DFT results

Task: estimate the DFT (PBEsol) result for orthorhombic Ti$_{2}$TaPd$_{3}$Ge$_{3}$ in Amm2, No. 38 ((100) plane strained biaxially by -1.5%).
Answer: DOS within ~0.2 eV of E$_{F}$ 0.502 states/eV per atom

Q: What does r2SCAN meta-GGA give for CdZnS2 in P3m1 (+1.2% biaxial strain in the (10-10) plane)?
A: The effective mass of electrons is 0.18 m₀.

Q: What does DFT (PBE) give for orthorhombic Hf$_{3}$Nb$_{4}$ in Fmm2, No. 42 (uniaxial strain ε = -0.5% along [010])?
A: The cell parameter a is 3.371 angstrom, the b lattice parameter is 4.937 angstrom, the cell length c is 33.21 angstrom, the D$_{calc}$ is 10.90 g/cm³, the mean nearest-neighbour (NN) spacing is 2.838 angstrom and the minimum first-shell coordination distance d$_{min}$ of Nb is 2.746 angstrom.

Q: What does DFT (PBEsol) give for CdPdAl2 in Fm-3m (remark: without LO-TO splitting)?
A: The highest-frequency Γ mode without LO–TO splitting is 212 cm⁻¹.

Task: estimate the DFT (PBEsol) result for SrAl2ZrO6 in I-42m (remark: doubtful).
Answer: avg. NN distance at the Zr site (4 neighbors) 2.121 angstrom

Task: estimate the DFT-LDA result for trigonal TiReS$_{3}$Se in P3m1, No. 156 ((0001) plane strained biaxially by -2%).
Answer: maximum spin magnetic moment on a single atom 0.000 μ_B

Q: What does rigid-ion Morse (force field) give for orthorhombic MgZnO$_{2}$ in Pmn2$_{1}$, No. 31 ((001) plane strained biaxially by +0.8%)?
A: The average volume per atom is 11.9 Å³ per atom.

Experimentally, unstrained TiSe (NiAs type, P63/mmc) has a = 3.566, c = 6.232 Å.
Task: estimate the DFT (PBEsol) result for hexagonal titanium monoselenide in P6$_{3}$/mmc, No. 194 ((0001) plane strained biaxially by -1.2%).
Answer: cell parameter a 3.317 angstrom, cell length c 6.813 angstrom, D$_{calc}$ 6.488 g/cm³, mean nearest-neighbour (NN) spacing 2.563 angstrom, minimum first-shell coordination distance d$_{min}$ of Ti 2.563 angstrom and maximum first-shell bond length around titanium 2.563 angstrom

Measurements on BaTiO3 (Pm-3m) find a volume of 13.14 Å³/atom (298 K, diffraction).
Q: What does PW91+U give for cubic BaTiO3 in Pm-3m?
A: The average volume per atom is 13.3 Å³ per atom.

Q: What does PET-MAD-S 1.6 (machine-learned potential) give for tetragonal SnIn$_{2}$S$_{2}$Te$_{2}$ in I$\bar{4}$m2, No. 119 (remark: without LO-TO splitting)?
A: The highest-frequency Γ mode without LO–TO splitting is 270 cm⁻¹.

Q: What does r2SCAN meta-GGA give for WN in P63mc (started as P63mc)?
A: The DOS within ~0.4 eV of E$_{F}$ is 0.388 states/eV per atom.

Task: estimate the DFT-LDA result for Cu3Au-type PtCu$_{3}$.
Answer: minimum optical phonon frequency ω$_{min}$ at the Γ point (imaginary modes negative) 149.7 cm⁻¹

Task: estimate the vdW-DF2 result for RuCuAl in F-43m (-3% biaxial strain in the (111) plane).
Answer: average volume per atom 16.4 Å³ per atom

Q: What does DFT (PBE) give for AlGaN2 in P3m1?
A: The calculated bandgap is 2.70 eV.

Task: estimate the SevenNet-l3i5 (machine-learned potential) result for trigonal CoIr$_{2}$Si$_{6}$ in P$\bar{3}$m1, No. 164 (remark: without LO-TO splitting).
Answer: highest-frequency Γ mode without LO–TO splitting 386 cm⁻¹

Q: What does DFT (PBEsol) give for rhombohedral V$_{2}$CO in R$\bar{3}$m, No. 166 ((0001) plane strained biaxially by -4.5%)?
A: The strain perpendicular to the (0001) plane is 3.793 %.